First-principles data

* cubic TiRhCu4 (F-43m, #216): SOGGA volume per atom 12.2 Å³ per atom
* MnP-type nickel monosilicide (Pnma, #62): PET-OMat-S (machine-learned potential) volume per atom 12.1 Å³ per atom [observed: volume = 12.09 Å³/atom (diffraction)]
* rhombohedral Pt2Cu3Ag3 (R-3m, #166), 2/2 SL: GGA-PBEsol volume per atom 14.3 Å³ per atom
* AgBi (Pmma): r²SCAN volume per atom 24.8 Å³ per atom
* orthorhombic VWB4 (Pmma, #51), 2/2 SL: HSE06 volume per atom 8.2 Å³ per atom
* Cu2C2N2SeS (P3m1), 1 + 1 superlattice: HSE06 volume per atom 19.2 Å³ per atom
* tetragonal MoWFe2Pt4 (P4/mmm, #123), 1/1 SL: GGA-PBEsol volume per atom 14.2 Å³ per atom
* CrRh5 (P4/mmm): SevenNet-0 (machine-learned potential) volume per atom 14.0 Å³ per atom
* trigonal Cr3Fe3N2 (P312, #149), 2/2 SL: r²SCAN (remark: doubtful) volume per atom 10.3 Å³ per atom
* chalcopyrite CuBS2: r²SCAN volume per atom 14.0 Å³ per atom
* BaAg2SbAs (I4mm), 3 + 3 superlattice: GGA-PBEsol volume per atom 24.5 Å³ per atom
* orthorhombic IrCd2Sn2 (Aea2, #41), 1/1 SL: PET-OMat-S (machine-learned potential) volume per atom 24.1 Å³ per atom